Computed values

When NaCl-type HfB is calculated with DFT-PBE (remark: without LO-TO splitting), the maximum zone-center phonon frequency (no LO-TO splitting) is 452 cm⁻¹.
Experimentally, unstrained MnTe (Fm-3m) has a volume of 26.73 Å³/atom (diffraction). When MnTe (P6_3/mmc) ((11-20)-plane biaxial strain: +0.5%) is calculated with DFT (LDA), the atomic volume is 22 Å³ per atom.
When Cu4SiCO6 (C2) (at 2 GPa) is calculated with DFT-PBE, the a-axis length is 5.849 Å, the lattice parameter b is 11.11 Å, the unit-cell edge length c is 5.721 Å, the mass density is 3.804 g/cm^3, the mean nearest-neighbor separation is 1.607 Å and the shortest C–neighbor distance in the first coordination shell is 1.277 Å.
We ran DFT (LDA) on CuCo (Pm-3m) (cell parameters taken from CoPd) and found that its net magnetization is 0.8 μB/atom.
When AsMnSe3 (C2/m) is calculated with DFT (LDA), the net magnetization is 0.0 μB/atom.
When Cu2AuTi (P4/mmm) is calculated with PET-OMat-S (machine-learned potential), the enthalpy of formation is -0.1 eV atom⁻¹.
When HfSiSe (P4/nmm) is calculated with PBE+D3(BJ), the lowest q = 0 optical phonon frequency ν_opt (minus sign if imaginary) is 97.22 cm⁻¹.
When Sb2AlP3 (P-3m1) is calculated with PET-OMat-S (machine-learned potential), the lowest q = 0 optical phonon frequency ν_opt (minus sign if imaginary) is -114.9 cm⁻¹.
We ran DFT-PBE on Cd3AlGaSnO8 (Cm) (-2% biaxial strain in the (010) plane) and found that its distance from Al to its farthest first-shell neighbor is 1.966 Å and its out-of-plane strain normal to (010) is 2.409 %.
When GaB5N3P3 (P3m1) (at 1.5 GPa) is calculated with rev-vdW-DF2, the electronic DOS in a window of about ±0.4 eV centered on the Fermi energy is 0.100 states/eV per atom.
We ran PET-OMat-S (machine-learned potential) on an ultrathin sheet of WS2 (uniaxial strain of +1.6% in the sheet plane, transverse to the shortest primitive vector) and found that its E(ε) − E(0) is 2.829 meV/atom and its uniaxial stress (tension positive) is 1.975 N/m.
We ran DFT-PBEsol on an ultrathin sheet of NbWS4 and found that its theoretical band gap is 0.0 eV.